{"formula": "Ca-La-Zn-In compound CaLaZnIn", "case": "thin film exposing the (110) face, thickness t ≈ 8 Å", "xc": "r2SCAN", "work function φ [eV]": 3.44}
{"formula": "Y-Pt-Sn compound Y2Pt2Sn", "sg": "P4/mbm", "case": "(100) slab, 11.4 Å thick layer", "xc": "HISS+SOC", "work function φ [eV]": 3.07}
{"formula": "Y-Cu-Ga compound Y2CuGa", "sg": "Fm-3m", "case": "(110) slab, 4.9 Å thick layer", "xc": "HSE06", "remark": "doubtful", "work function φ [eV]": 3.49}
{"formula": "Sc-Ir-Ga-Al compound Sc3IrGa2Al3", "case": "thin film exposing the (10-10) face, roughly 12 angstroms thick, using the ordered phase's crystallographic axes, outermost gallium atoms replaced by indium", "xc": "LDA", "work function φ [eV]": 3.98}
{"formula": "rhodium silver silicide (Rh2AgSi)", "sg": "P4/mmm", "case": "(110) slab, 8.1 Å thick layer", "xc": "r2SCAN+SOC", "work function φ [eV]": 4.81}
{"formula": "Y3Sb2S(10-10) surface", "sg": "P-3m1", "case": "3.6 Å thick layer", "xc": "PBEsol", "work function φ [eV]": 4.39}
{"formula": "Sb2CrS6", "sg": "C2/m", "case": "sheet, 1 layer", "xc": "rVV10", "work function φ [eV]": 5.80}
{"formula": "Ti-Nb-Zn compound Ti2NbZn", "sg": "I4/mmm", "case": "(100) slab, 7.9 Å thick layer", "xc": "r2SCAN", "work function φ [eV]": 4.12}
{"formula": "titanium ruthenium phosphide (TiRuP)", "sg": "P-62m", "case": "(10-10) slab, 5.4 Å thick layer", "xc": "r2SCAN+SOC", "work function φ [eV]": 4.04}
{"formula": "Y-Rh-Zn compound YRhZn", "case": "thin film exposing the (10-10) face, roughly 12 angstroms thick, using the ordered phase's crystallographic axes, outermost rhodium atoms replaced by palladium", "xc": "r2SCAN", "work function φ [eV]": 3.11}
{"formula": "1T-PdSe2(11-20) surface", "case": "9.4 Å thick layer", "xc": "r2SCAN", "work function φ [eV]": 5.00, "observed": "PdSe2 (puckered pentagonal layered, Pbca): work function = 4.88 eV (film, 20 layers, Kelvin probe force microscopy)"}
{"formula": "Ta3Mo", "case": "(100) film, about 9 Å thick ({110} on the underlying cubic axes), with V for the outermost Mo", "xc": "r2SCAN", "work function φ [eV]": 4.85}
{"formula": "TaAsTe", "sg": "Immm", "case": "(001) surface, 6.4 Å film", "xc": "r2SCAN", "work function φ [eV]": 4.85}
{"formula": "SiS", "case": "neutral S-on-Si antisite in a sheet, 48-atom cell", "xc": "LDA", "remark": "doubtful", "work function φ [eV]": 5.57}
{"formula": "Ba2TaS2Se2", "sg": "I4/mmm", "case": "(001) surface, 16.1 Å film", "xc": "r2SCAN", "work function φ [eV]": 3.19}
{"formula": "Ti-Zn-Al compound Ti3ZnAl", "sg": "Cmcm", "case": "(001) slab, 7.8 Å thick layer", "xc": "LDA", "work function φ [eV]": 3.91}
{"formula": "platinum palladium germanide (Pt2PdGe4)", "sg": "R-3m", "case": "(11-20) slab, 7.9 Å thick layer", "xc": "AM05", "work function φ [eV]": 4.51}
{"formula": "Fe(111) surface", "sg": "Fm-3m", "case": "11.8 Å thick layer", "xc": "r2SCAN", "remark": "doubtful", "work function φ [eV]": 4.79, "observed": "Fe (Im-3m): work function = 4.81 eV ((111) face)"}
{"formula": "barium gallium oxide (Ba4GaO)", "sg": "Pmn21", "case": "(100) slab, 10.6 Å thick layer", "xc": "vdW-DF3-opt2", "work function φ [eV]": 2.23}
{"formula": "Ca-La-Y-Ag compound CaLaYAg", "sg": "P4mm", "case": "(110) slab, 7.7 Å thick layer", "xc": "r2SCAN", "work function φ [eV]": 2.85}
{"formula": "ZrTiPdIn", "sg": "P4mm", "case": "(110) surface, 6.4 Å film", "xc": "r2SCAN+SOC", "work function φ [eV]": 4.08}
{"formula": "La-Ag-Al compound La4AgAl", "sg": "P4/mmm", "case": "(110) slab, 5.4 Å thick layer", "xc": "PBEsol", "work function φ [eV]": 3.21}
{"formula": "zinc gallium tin antimonide (ZnGaSnSb3)", "sg": "Imm2", "case": "(100) slab, 8.8 Å thick layer", "xc": "r2SCAN", "work function φ [eV]": 4.69}
{"formula": "Y3PtPd2Sn3", "sg": "P-62m", "case": "(10-10) surface, 6.4 Å film", "xc": "HSE06", "work function φ [eV]": 3.17}